At the r2SCAN level, Hf2Mn3Al in R-3m shows a formation enthalpy of -0.3 eV per atom.
According to r2SCAN, Fe2Ni2Ir in C2/m has a formation enthalpy of -0.1 eV per atom.
At the r2SCAN level, Sr2NiGa5Si in Pmma shows a formation enthalpy of -0.5 eV per atom.
At the r2SCAN level, half-Heusler CoMnTe shows a formation enthalpy of -0.1 eV per atom.
According to r²SCAN+rVV10, Sn2MoO4 in P1 has a formation enthalpy of -1.7 eV per atom.
According to r²SCAN+rVV10, MgScSbO5 in Cmc2_1 has a formation enthalpy of -2.7 eV per atom.
At the r2SCAN level, Zr3MoN6 in Cmcm shows a formation enthalpy of -1.0 eV per atom.
At the r2SCAN level, CuMnN in P4/mmm shows a formation enthalpy of -0.2 eV per atom.
At the r2SCAN level, GaSi in P-1 shows a formation enthalpy of 0.0 eV per atom.
At the r²SCAN+rVV10 level, CuCoIn2Se5 in P-3 shows a formation enthalpy of -0.4 eV per atom.
At the r²SCAN+rVV10 level, Cr2Se2S in P2_1/m shows a formation enthalpy of -0.9 eV per atom.
At the r2SCAN level, Rh3O5(OH) in Pmn2_1 shows a formation enthalpy of -1.0 eV per atom.
According to r2SCAN, weberite Ca2Sb2O7 has a formation enthalpy of -2.4 eV per atom.
According to r²SCAN+rVV10, Mg3O2S in Pmm2 has a formation enthalpy of -2.5 eV per atom.
At the r²SCAN+rVV10 level, YBiO in P-1 shows a formation enthalpy of -2.5 eV per atom.
At the r2SCAN level, Ba2Sr2BeO5 in C2/m shows a formation enthalpy of -2.9 eV per atom.
At the r2SCAN level, CuGe2O5 in P2/m shows a formation enthalpy of -1.5 eV per atom.
At the r²SCAN+U level, Fe2VO5 in P2_1/c shows a formation enthalpy of -1.9 eV per atom.
At the r²SCAN+rVV10 level, Ca3Pm3TlSnN2 in R-3m shows a formation enthalpy of -1.1 eV per atom.
According to r2SCAN, HfNb3Fe4Al16 in P4/mmm has a formation enthalpy of -0.4 eV per atom.
At the r2SCAN level, BaIrTe3 in Pc shows a formation enthalpy of -0.9 eV per atom.
According to r2SCAN, InGaO in P63/mmc has a formation enthalpy of -1.0 eV per atom.
According to HSE06, GaAl2V3O12 in C2 has a formation enthalpy of -2.6 eV per atom.
According to r²SCAN+rVV10, Nb2SeO6 in C2 has a formation enthalpy of -2.4 eV per atom.
At the r2SCAN level, TaAu2 in I4/mmm shows a formation enthalpy of -0.1 eV per atom.
According to r²SCAN+rVV10, Al2HfTe5 in P-1 has a formation enthalpy of -0.7 eV per atom.
At the r²SCAN+rVV10 level, SbF3 in Cm (non-spin-polarized) shows a formation enthalpy of -2.5 eV per atom. Measurements on SbF3 (Ama2) find a formation enthalpy of -217.2 kcal/mol (298 K).
According to r2SCAN, La3Sn in P6_3/mmc has a formation enthalpy of -0.5 eV per atom.
At the r²SCAN+rVV10 level, Cu2CdGeTeSe3 in Cm shows a formation enthalpy of -0.3 eV per atom.
At the r2SCAN level, BaRh2Ge2As4 in P21 shows a formation enthalpy of -0.6 eV per atom.
According to r²SCAN+rVV10, Y2TaS5 in P2_1/m has a formation enthalpy of -1.9 eV per atom.
At the HSE06 level, andalusite (Al2SiO5) shows a formation enthalpy of -3.1 eV per atom. In the lab, it shows a formation enthalpy of -2590 kJ/mol (298.15 K, solution calorimetry and heat capacities).